{"compound": "SnSi5C2", "space_group": "Pmm2", "method": "PET-OMAD-S (machine-learned potential)", "remark": "without LO-TO splitting", "top optical phonon [cm-1]": 934}
{"compound": "Fe3Al5", "space_group": "No. 123", "method": "PBEsol", "remark": "without LO-TO splitting", "top optical phonon [cm-1]": 441}
{"compound": "ZrPdSi", "space_group": "P63mc", "method": "PET-OMat-S (machine-learned potential)", "remark": "without LO-TO splitting", "top optical phonon [cm-1]": 317}
{"compound": "C5H8F4N2O", "space_group": "No. 15", "system": "P = 1 GPa", "method": "rVV10", "remark": "without LO-TO splitting", "top optical phonon [cm-1]": 3053}
{"compound": "MgHg2S2Se", "space_group": "No. 107", "method": "PET-OMAD-S (machine-learned potential)", "remark": "without LO-TO splitting", "top optical phonon [cm-1]": 239}
{"compound": "C4H4N8O2", "space_group": "P21/c", "method": "rVV10", "remark": "without LO-TO splitting", "top optical phonon [cm-1]": 3268}
{"compound": "BaPbCoGe2", "space_group": "No. 107", "method": "SevenNet-l3i5 (machine-learned potential)", "remark": "without LO-TO splitting", "top optical phonon [cm-1]": 183}
{"compound": "Ba2Ag4Sn3P", "space_group": "P-4m2", "method": "PET-OMAD-S (machine-learned potential)", "remark": "without LO-TO splitting", "top optical phonon [cm-1]": 171}
{"compound": "Fe5CoPt6", "space_group": "No. 71", "method": "EAM (force field)", "remark": "without LO-TO splitting", "top optical phonon [cm-1]": 235}
{"compound": "MnPd2Pt9", "space_group": "No. 123", "method": "PBEsol", "remark": "without LO-TO splitting", "top optical phonon [cm-1]": 218}
{"compound": "Lu2In2SeS5", "space_group": "No. 8", "method": "PET-OMat-S+D3(BJ) (machine-learned potential)", "remark": "without LO-TO splitting", "top optical phonon [cm-1]": 365}
{"compound": "ZnSe (zinc selenide)", "space_group": "No. 186", "method": "r2SCAN", "remark": "without LO-TO splitting", "top optical phonon [cm-1]": 247, "measured": "ZnSe (zinc blende, F-43m): highest zone-centre phonon = 205 cm⁻¹ (powder, 300 K, Raman scattering)"}
{"compound": "TaWN2", "space_group": "P-6m2", "method": "PET-OMat-S (machine-learned potential)", "remark": "without LO-TO splitting", "top optical phonon [cm-1]": 509}
{"compound": "Zr2TiS4Se2", "space_group": "No. 156", "method": "PET-MAD-S 1.6+D3(BJ) (machine-learned potential)", "remark": "without LO-TO splitting", "top optical phonon [cm-1]": 345}
{"compound": "CoPt3Al12", "space_group": "P4/mmm", "method": "EAM (force field)", "remark": "without LO-TO splitting", "top optical phonon [cm-1]": 310}
{"compound": "MgZnLa2Al2", "space_group": "No. 71", "method": "PBEsol", "remark": "without LO-TO splitting", "top optical phonon [cm-1]": 319}
{"compound": "MgSn3O4", "space_group": "No. 107", "method": "SevenNet-0+D3(BJ) (machine-learned potential)", "remark": "without LO-TO splitting", "top optical phonon [cm-1]": 563}
{"compound": "Rb2PbCl4", "space_group": "No. 12", "method": "PET-OMat-S (machine-learned potential)", "remark": "doubtful: it relaxed to a cell whose proportions differ from the given one's by over 8%; without LO-TO splitting", "top optical phonon [cm-1]": 202}
{"compound": "V2PtNi3", "space_group": "No. 123", "method": "HSE06", "remark": "without LO-TO splitting", "top optical phonon [cm-1]": 293}
{"compound": "AgHSe", "space_group": "No. 9", "method": "PET-OMAD-S (machine-learned potential)", "remark": "without LO-TO splitting", "top optical phonon [cm-1]": 2151}
{"compound": "ScMn3Pt12", "space_group": "No. 123", "method": "MACE-MPA-0 (machine-learned potential)", "remark": "without LO-TO splitting", "top optical phonon [cm-1]": 238}
{"compound": "UNi4Al", "space_group": "No. 216", "system": "+2% (001) biaxial strain", "method": "MACE-MPA-0 (machine-learned potential)", "remark": "without LO-TO splitting", "top optical phonon [cm-1]": 327}
{"compound": "SmFeGe", "space_group": "No. 129", "method": "PET-OMat-S (machine-learned potential)", "remark": "without LO-TO splitting", "top optical phonon [cm-1]": 253}
{"compound": "NiLiAs", "space_group": "No. 216", "method": "PBEsol", "remark": "without LO-TO splitting", "top optical phonon [cm-1]": 400}